compound	symmetry	case	functional	remark	result	experiment
orthorhombic MgZn3O4	Amm2	-	DFT-LDA	-	calculated widest gap near the Fermi level 1.180 eV; calculated gap between filled and empty levels 1.180 eV	MgZn3O4 (alloy, P63mc): band gap = 3.83 eV (film, optical absorption)
tetragonal CdZnO2	P-4m2	neutral Zn vacancy, periodic cell with 32 atoms	HSE	-	calculated widest gap near the Fermi level 1.180 eV; calculated gap between filled and empty levels 0.000 eV; largest spin moment on one atom 0.356 μB	-
trigonal Sn2SeS3	P-3m1	-	HSE06@PBE	-	calculated widest gap near the Fermi level 1.837 eV; calculated gap between filled and empty levels 1.837 eV	-
Al2PSb	R3m	Ge substituting for Sb, 1 in 7	r²SCAN	-	calculated widest gap near the Fermi level 0.620 eV; calculated gap between filled and empty levels 0.000 eV	-
Cd3HgZnSe5	Cm	-	r²SCAN	-	calculated widest gap near the Fermi level 0.715 eV; calculated gap between filled and empty levels 0.715 eV	-
monoclinic HfO2	P21/c	neutral O interstitial, 24-atom cell	GGA-PBEsol	-	calculated widest gap near the Fermi level 3.606 eV; calculated gap between filled and empty levels 3.606 eV	undoped HfO2 (monoclinic, P21/c): band gap = 5.7 eV
trigonal Al2PAs	P3m1	-	HSEsol	-	calculated widest gap near the Fermi level 1.878 eV; calculated gap between filled and empty levels 1.878 eV	-
Ga2SeS	P-6m2	-	PBE+D3(BJ)	-	calculated widest gap near the Fermi level 0.994 eV; calculated gap between filled and empty levels 0.994 eV	-
rhombohedral Ba2BiTaO6	-	-	HSE	-	calculated widest gap near the Fermi level 3.618 eV; calculated gap between filled and empty levels 3.618 eV	Ba2BiTaO6 (R-3): band gap = 3.2 eV (film, 40 nm, optical absorption)
monoclinic In4AlAs5	Cm	-	HSE	-	calculated widest gap near the Fermi level 0.930 eV; calculated gap between filled and empty levels 0.930 eV	-
monoclinic nickel tungsten oxide	P2/c	neutral antisite W on the Ni sublattice, periodic cell with 24 atoms	r²SCAN	not the ground state	calculated widest gap near the Fermi level 1.115 eV; calculated gap between filled and empty levels 0.000 eV	undoped NiWO4 (wolframite, P2/c): band gap = 2.97 eV
trigonal Cd4S3Se	P3m1	neutral S vacancy (site 3 of 3), periodic cell with 32 atoms	PBE0@PBE	-	calculated widest gap near the Fermi level 2.759 eV; calculated gap between filled and empty levels 2.759 eV	-
orthorhombic Ba3HfTi2O9	Pmm2	-	GGA-PBE	-	calculated widest gap near the Fermi level 2.172 eV; calculated gap between filled and empty levels 2.172 eV	-
monoclinic GeSi2N4	Pm	neutral Ge vacancy (site 1 of 2), periodic cell with 28 atoms	B3LYP	-	calculated widest gap near the Fermi level 2.819 eV; calculated gap between filled and empty levels 0.551 eV; net spin moment of the cell 4 μB; largest spin moment on one atom 0.794 μB	-
BaSnO3	Cmmm	neutral O vacancy (site 2 of 2), under -1.2% of biaxial strain in the (110) plane, 30-atom cell	PBE0@PBE	-	calculated widest gap near the Fermi level 1.824 eV; calculated gap between filled and empty levels 1.824 eV	undoped BaSnO3 (perovskite, Pm-3m): band gap = 3.1 eV
monoclinic Mg2CdZn3O6	Cm	Ga substituting for Zn (site 3 of 3), x_Ga = 16.7%	r²SCAN	-	calculated widest gap near the Fermi level 1.409 eV; calculated gap between filled and empty levels 0.000 eV	-
monoclinic Y3In2Al2GaN8	Cm	neutral antisite Y on the In sublattice (site 2 of 2), periodic cell with 32 atoms	HSE06@PBE	-	calculated widest gap near the Fermi level 2.400 eV; calculated gap between filled and empty levels 2.400 eV	-
monoclinic GeSi2O6	C2	Al substituting for Si, x_Al = 25%	PBE0	-	calculated widest gap near the Fermi level 4.958 eV; calculated gap between filled and empty levels 0.000 eV; net spin moment of the cell 1 μB; largest spin moment on one atom 0.249 μB	-
Ga3AlO6	Cm	-	HSE06@PBE	-	calculated widest gap near the Fermi level 4.198 eV; calculated gap between filled and empty levels 4.198 eV	Al0.5Ga1.5O3 (alloy, monoclinic beta, C2/m): band gap = 5.15 eV (film, XPS energy loss onset)
wurtzite ZnSe	P63mc	under +0.75% of biaxial strain in the (0001) plane	HSE	-	calculated widest gap near the Fermi level 2.628 eV; calculated gap between filled and empty levels 2.628 eV	unstrained ZnSe (P63mc): band gap = 2.79 eV (single crystal, 295 K, photoconductivity maximum)
monoclinic HfZrTi2S8	P2/m	-	mBJ	-	calculated widest gap near the Fermi level 0.633 eV; calculated gap between filled and empty levels 0.633 eV	-
M'-yttrium orthotantalate	P2/c	neutral Y vacancy, periodic cell with 24 atoms	HSE06@PBE	-	calculated widest gap near the Fermi level 3.386 eV; calculated gap between filled and empty levels 0.951 eV; net spin moment of the cell 3 μB; largest spin moment on one atom 0.311 μB	YTaO4 (P2/c): optical gap = 5.1 eV (at an unstated temperature, from absorption and luminescence, on a powder)
orthorhombic Sn2SiGeO8	Immm	-	GGA-PBEsol	-	calculated widest gap near the Fermi level 1.454 eV; calculated gap between filled and empty levels 1.454 eV	-
rhombohedral Cu2S3O12	R-3	Ni substituting for Cu (site 2 of 2), substituted fraction x = 1/4	RPBE	doubtful	calculated widest gap near the Fermi level 0.373 eV	-